Simulation summary

[DFT (r2SCAN)] ZnAlAsTe (Pmn21): mass per unit volume = 4.80 g/cm^3, ΔE vs. competing phases = 47 meV/atom, crystal binding energy relative to isolated atoms = 3.10 eV/atom
[an estimate of Ce³⁺'s light (r²SCAN+U ΔSCF and a learned potential's force constants, scaled to measurement)] LiBaAl3N4 (I4/m): predicted energy of the 5d–4f luminescence of Ce³⁺ = 1.86 eV
[r²SCAN+rVV10] RbKLa2S4 (Pnma), (010) surface: surface energy γ = 0.6 J m⁻²
[DFT (r2SCAN)] Fe6AlB6 (Cmmm): average volume per atom = 8 Å³/atom